C6H16Cu2N2O12 (P-1): calculated and measured properties

Volume
- calculated, rev-vdW-DF2: 9.267 Å³/atom
- calculated, r2SCAN+rVV10: 8.68 Å³/atom
- calculated, r2SCAN+D3(BJ): 8.91 Å³/atom
- calculated, rVV10: 9.197 Å³/atom
- calculated, MACE-MPA-0+D3(BJ) (machine-learned potential): 9.607 Å³/atom
- calculated, HSE06+D3(BJ): 9.249 Å³/atom
- experiment: 9.22 Å³/atom (293 K, diffraction)